When orthorhombic AlSi4C4N in #31 is calculated with r²SCAN+rVV10, the bulk modulus is 226 GPa.
When orthorhombic ThHfSnO6 in #33 is calculated with DFT (r2SCAN), the bulk modulus is 178 GPa.
We ran DFT (r2SCAN) on trigonal Sc2Mg4N in #164 and found that its bulk modulus is 60 GPa.
When B27 FeB is calculated with DFT (r2SCAN), the bulk modulus is 237 GPa. Experimentally, it has a bulk modulus of 248 GPa (powder, X-ray diffraction in a diamond anvil cell to 24 GPa).